DFT results

Compound; Space group; System; expt.; Functional; Remark; Result
tetragonal LaAlO₃ (lanthanum aluminum oxide); I4/mcm; sheared by +3% between the [110] and [001] axes; -; r2SCAN; -; "energy difference ΔE with respect to the unstrained lattice 4.150 meV/atom; shear stress component 4.500 GPa"
orthorhombic VSi; Amm2; -; -; PET-OMat-S (machine-learned potential); -; relative total energy (Cmmm phase taken as zero) -35.65 meV/atom
monoclinic NiAu₂AgSn₄; P2/m; -; -; PBEsol; -; average distance from the Ni site to its 8 nearest neighbors 2.666 Å
cubic MgAg₂Al; Fm-3m; -; -; PET-OMat-S (machine-learned potential); -; bulk modulus K 78 GPa
HfZrSSe3; P3m1; -0.75% biaxial strain in the (0001) plane; -; PBE+D3(BJ); -; "energy difference ΔE with respect to the unstrained lattice 1.275 meV/atom; average in-plane stress (tensile positive) -1.112 GPa"
rhombohedral HTaS₃; R3m; under 2 GPa pressure; -; PBEsol; -; volume per atom 21.2 Å³ per atom
SnSiO4; C2; +1.2% biaxial strain in the (010) plane; -; PBE; -; volume per atom 18.7 Å³ per atom
monoclinic LiNiO₂ (lithium nickelate); C2/m; -; -; PBEsol; -; volume per atom 8.3 Å³ per atom
NiO; R-3m; -; -; SCAN; -; total magnetic moment per atom 0.00 μ_B/atom
In5GaSbAs5; Cm; -; -; PBEsol; -; E_form -0.16 eV per atom
tetragonal SrCaTi₂O₆; P4mm; -; -; r2SCAN; -; me* 0.62 mₑ
orthorhombic Ti₂VPtAl₄; Pmmm; under 4 GPa pressure; -; PBEsol; -; volume per atom 14.5 Å³ per atom
orthorhombic ordered Hf₀.₅Ti₀.₅O₂; Pmmm; -; -; PBE0; -; computed min. direct gap 4.196 eV
tetragonal Ru₈CuAl₇; I4/mmm; biaxial ε∥ = +1%, (001) plane; -; PET-OMat-S (machine-learned potential); -; "energy difference ΔE with respect to the unstrained lattice 2.217 meV/atom; average in-plane stress (tensile positive) 2.611 GPa"
orthorhombic AlBN₂; Pmm2; under 1.5 GPa pressure; -; rVV10; -; me* 0.47 mₑ
rhombohedral TiHfCN; R3m; +3% uniaxial deformation along [0001], cell otherwise fixed; -; PBEsol; -; "average distance from each atom to its closest neighbor 2.208 Å; min. Hf–1NN distance 2.263 Å; maximum first-shell bond length around hafnium 2.264 Å"
rock-salt germanium monoselenide; -; -; GeSe (Pnma): volume 22.57 Å³/atom (diffraction); r2SCAN; -; volume per atom 22.2 Å³ per atom
AcN; P63mc; -; -; r2SCAN; -; bulk modulus K 80 GPa
cuprite (dicopper oxide); -; -; shear modulus 10.35 GPa (Cu2O type, Hill average from single-crystal elastic constants, ultrasonic pulse), Young's modulus 30.1 GPa, C11 121 GPa (cuprite, simple cubic, quoted earlier experiment), C12 105 GPa, C44 10.9 GPa (cubic), Poisson's ratio 0.453 (Cu2O type, 293 K, Hill average from single-crystal elastic constants, ultrasonic pulse); revPBE; doubtful; "GH 8.46 GPa; E_Hill 24.44 GPa; C11 87.08 GPa; C12 68.10 GPa; C44 7.83 GPa; ν_VRH 0.445"
MgZnW2O8; P2; -1% biaxial strain in the (001) plane; -; PBE; doubtful; hole conductivity effective mass (directional harmonic mean) 2.302 mₑ
rhombohedral ScGaAl₂O₆; R32; R32 ordering, 25% unlike pairs; -; PBE; -; computed Eg 4.17 eV
trigonal Ag₂CuSn; P3m1; under 7.5 GPa pressure; -; PBEsol; doubtful; average band velocity magnitude at EF 9.423 10⁵ m/s
La2ScAlO6; I4/m; -; -; PBE; doubtful: it includes the strain energy of another functional's geometry; E_form -3.37 eV per atom
monoclinic Mn₃Fe₄Ni; C2/m; -; -; PBE; doubtful: it includes the strain energy of another functional's geometry; E_form 0.11 eV per atom